Q: What does DFT (PBE) give for TaSi2 (space group Fddd)?
A: The volume per atom is 14.8 Å³/atom.
As measured, TaSi2 (P6422) has a volume of 14.47 Å³/atom (diffraction).

Q: What does MACE-MPA-0 (machine-learned potential) give for the copper gallium oxide CuGaO₂ (space group #160) (uniaxial strain ∥ [112̄0]: +0.75%)?
A: The volume per atom is 12.6 Å³/atom.
Measurements on unstrained CuGaO2 (R-3m) find a volume of 11.32 Å³/atom (diffraction).